We ran PET-OMAD-S+D3(BJ) (machine-learned potential) on HfSH<sub>2</sub> [R-3m] and found that its ΔE<sub>f</sub> is -0.96 eV/atom.

We ran DFT-r2SCAN on Ba<sub>2</sub>CN<sub>2</sub>F<sub>2</sub> [P-3m1] (remark: without LO-TO splitting) and found that its highest Γ-point phonon frequency is 2114 cm^-1.

When the V-Fe compound V<sub>3</sub>Fe<sub>5</sub> [R32] is calculated with DFT-r2SCAN (remark: doubtful), the atomic volume is 12.3 Å3/atom.

We ran DFT-r2SCAN on Ge3Si7 [Imm2] and found that its lowest optical phonon frequency at Γ (imaginary shown as negative) is 84.75 cm^-1.

We ran PBEsol+DMFT on TiSnPtS6 [R3] (at 2 GPa) and found that its largest screened d-shell local moment in the paramagnetic phase is 0.000 μB and its maximum equal-time d-shell moment is 1.400 μB.

We ran DFT-PBEsol on HgCu<sub>2</sub>GeSTe<sub>2</sub>Se [Cm] (on the lattice of Cu2HgSiSTe2Se) and found that its density of electronic states g(E) within roughly 0.2 eV on either side of the Fermi level is 0.085 states/eV per atom.

When the niobium boride Nb<sub>3</sub>B<sub>4</sub> [Immm] is calculated with PET-OMAD-S (machine-learned potential), the ΔE<sub>f</sub> is -0.84 eV/atom.

We ran AM05 on CaGa2SiN4 [I-42m] (at 3 GPa) and found that its average high-frequency dielectric constant is 5.747, its zero-frequency electronic refractive index (directional average) is 2.397 and its optical birefringence (extraordinary minus ordinary) is -0.047.

When Sc2Co3Ir [R-3m] is calculated with DFT-r2SCAN (remark: doubtful: a missing or small moment may come from starting with too little spin, or none), the atomic volume is 13.9 Å3/atom.

We ran DFT-r2SCAN on the Au-Ag-Sn compound AuAgSn<sub>4</sub> [P2/m] and found that its atomic volume is 25.4 Å3/atom.

When AuGeSeS<sub>2</sub> [C2/m] is calculated with HSE06+D3(BJ), the density of electronic states g(E) within roughly 0.4 eV on either side of the Fermi level is 0.332 states/eV per atom.

When the Nb-Au compound Nb<sub>3</sub>Au [Pm-3n] is calculated with DFT-r2SCAN, the K<sub>0</sub> is 194 GPa.

We ran PET-OMat-S (machine-learned potential) on NbTaSi [I4/mmm] and found that its atomic volume is 16.9 Å3/atom.

When the V-Mo compound V<sub>5</sub>Mo [P-3m1] (+2.4% biaxial strain in the (0001) plane) is calculated with DFT-PBEsol (remark: doubtful), the strain-induced change in total energy is 6.977 meV per atom.

We ran DFT-HSE06 on the Nb-Mo-Co compound Nb<sub>3</sub>Mo<sub>2</sub>Co [P4/mmm] and found that its density of electronic states g(E) within roughly 0.4 eV on either side of the Fermi level is 0.570 states/eV per atom.

We ran PET-MAD-S 1.6 (machine-learned potential) on B<sub>5</sub>N<sub>2</sub>As<sub>3</sub> [Imm2] and found that its lowest optical phonon frequency at Γ (imaginary shown as negative) is 156.8 cm^-1.

We ran MACE-MPA-0 (machine-learned potential) on Mg2Hg3S4Te [R3m] and found that its lowest optical phonon frequency at Γ (imaginary shown as negative) is 20.72 cm^-1.

We ran DFT-HSE06 on the Sr-Y-Ga compound SrYGa<sub>2</sub> [Amm2] (on the lattice of SrCaGa2) and found that its density of electronic states g(E) within roughly 0.2 eV on either side of the Fermi level is 0.517 states/eV per atom and its mean magnitude of the group velocity on the Fermi surface is 4.375 10⁵ m/s.

When ordered CuGaS<sub>0.5</sub>Te<sub>1.5</sub> [C2] (+1.8% shear strain between [100] and [010]) is calculated with r²SCANh, the theoretical direct band gap is 1.413 eV, the strain-induced change in total energy is 1.081 meV per atom and the shear stress τ is 0.774 GPa.

We ran DFT-PBEsol on the strontium tin sulfide SrSnS<sub>2</sub> [Cm] (remark: doubtful: the gap is so narrow that the bands may be inverted) and found that its hole effective mass (harmonic mean over directions) is 0.106 m_e.

When the strontium cobalt fluoride SrCoF<sub>6</sub> [R-3m] is calculated with mBEEF, the max. atomic spin moment m<sub>s</sub> is 3.398 μB.

When ordered K<sub>0.25</sub>Rb<sub>0.75</sub>SrBi [I4mm] is calculated with DFT-r2SCAN, the atomic volume is 47.6 Å3/atom.

When ZrTi2Se6 [P-3m1] is calculated with HSE06+D3(BJ), the ΔE<sub>f</sub> is -1.35 eV/atom.

In experiments on unstrained MgO (Fm-3m), the band gap is 7.8 eV (direct). We ran mTASK on rock-salt MgO (-0.8% uniaxial strain along [110]) and found that its theoretical band gap E<sub>g</sub> is 7.62 eV.

We ran DFT-PBEsol on AgCuCdSnSe3S [P1] and found that its ΔE<sub>f</sub> is -0.33 eV/atom.

As measured, unstrained SrO2 (I4/mmm) has a volume of 13.76 Å³/atom (diffraction). When SrO2 [Cmcm] (+0.75% uniaxial strain along [001]) is calculated with PET-MAD-S 1.6 (machine-learned potential) (remark: doubtful: it relaxed to a cell whose proportions differ from the given one's by over 8%), the atomic volume is 17.2 Å3/atom.

We ran DFT-PBEsol on Cu3Au-type SnPd<sub>3</sub> (+3.6% biaxial strain in the (001) plane) and found that its strain-induced change in total energy is 22.75 meV per atom and its half-trace of the in-plane stress tensor (compression negative) is 6.357 GPa.

We ran DFT-HSE06 on ordered Ge<sub>0.5</sub>Sn<sub>0.5</sub>S<sub>0.5</sub>Se<sub>0.5</sub> [R-3m] and found that its ΔE<sub>f</sub> is -0.24 eV/atom.

When the Fe-Pt-Ni compound FePt<sub>2</sub>Ni [P4/mmm] (-1.5% uniaxial strain along [001]) is calculated with DFT-r2SCAN, the atomic volume is 13.5 Å3/atom.

We ran SevenNet-0 (machine-learned potential) on the hafnium zinc aluminum carbide Hf<sub>4</sub>ZnAlC<sub>2</sub> [P-6m2] (remark: without LO-TO splitting) and found that its highest Γ-point phonon frequency is 529 cm^-1.

We ran DFT-PBEsol on BiLaNa<sub>2</sub>SeS<sub>3</sub> [Pm] and found that its ΔE<sub>f</sub> is -1.29 eV/atom.

We ran PET-OMat-S (machine-learned potential) on the strontium magnesium sulfide Sr<sub>2</sub>MgS<sub>3</sub> [P-3m1] and found that its atomic volume is 24.3 Å3/atom.